{"compound": "La2NiFeO6", "space_group": "R-3", "method": "r2SCAN+U", "energy of formation [eV per atom]": -2.7}
{"compound": "BaCdAsF", "space_group": "P4/nmm", "method": "r2SCAN", "energy of formation [eV per atom]": -2.1}
{"compound": "LiCdRe3N6", "space_group": "R3", "method": "r2SCAN", "energy of formation [eV per atom]": -0.3}
{"compound": "Cs2Fe2O3Se", "space_group": "R-3c", "method": "r2SCAN", "energy of formation [eV per atom]": -1.6}
{"compound": "TcRhGeAs", "space_group": "Pmn21", "method": "r2SCAN", "energy of formation [eV per atom]": -0.3}
{"compound": "Na3BiZnS4", "space_group": "R3m", "method": "r2SCAN+rVV10", "energy of formation [eV per atom]": -1.0}
{"compound": "HoNiO3", "space_group": "Pnma", "method": "PBE", "energy of formation [eV per atom]": -2.2}
{"compound": "CsLiSiP2", "space_group": "I-4m2", "method": "r2SCAN+rVV10", "energy of formation [eV per atom]": -0.6}
{"compound": "ordered Mg0.5Zn0.5TiO3", "space_group": "P-1", "method": "r2SCAN", "energy of formation [eV per atom]": -2.9}
{"compound": "rock-salt ScSb", "space_group": "Fm-3m", "measured": "formation enthalpy = -224 kJ/mol (298 K, direct synthesis calorimetry)", "method": "PBE", "energy of formation [eV per atom]": -0.9}
{"compound": "Na5AuSb2", "space_group": "P6_3/mmc", "system": "no spin", "method": "r2SCAN", "energy of formation [eV per atom]": -0.5}
{"compound": "Mn5TeO8", "space_group": "R-3m", "method": "r2SCAN+U", "energy of formation [eV per atom]": -1.8}
{"compound": "Ba2Cu9S8", "space_group": "Immm", "system": "no spin", "method": "r2SCAN", "energy of formation [eV per atom]": -0.7}
{"compound": "HfMnIr2", "space_group": "P4/mmm", "method": "r2SCAN", "energy of formation [eV per atom]": -0.8}
{"compound": "Mg2Ti2C", "space_group": "R-3m", "system": "no spin", "method": "r2SCAN", "energy of formation [eV per atom]": -0.4}
{"compound": "Fe8Si3O16", "space_group": "Cm", "method": "r2SCAN+U", "energy of formation [eV per atom]": -2.1}
{"compound": "Ti2HgH2", "space_group": "I4/mmm", "method": "rev-vdW-DF2", "energy of formation [eV per atom]": -0.3}
{"compound": "Sr2MnRuO6", "space_group": "P4/mmm", "method": "r2SCAN", "energy of formation [eV per atom]": -2.3}
{"compound": "Gd2Ni5Cu8Al4", "space_group": "C2/m", "method": "r2SCAN", "energy of formation [eV per atom]": -0.3}
{"compound": "YHfSbO6", "space_group": "P-31c", "method": "PBE", "energy of formation [eV per atom]": -2.7}
{"compound": "CaAu2Al", "space_group": "P6_3/mmc", "method": "r2SCAN", "energy of formation [eV per atom]": -0.7}
{"compound": "HfRuGe", "space_group": "P-62m", "method": "PBE", "energy of formation [eV per atom]": -0.7}
{"compound": "MnNpF7", "space_group": "Imma", "method": "r2SCAN+U", "energy of formation [eV per atom]": -3.4}
{"compound": "CsTlI4", "space_group": "Cmcm", "method": "PBE", "energy of formation [eV per atom]": -0.7}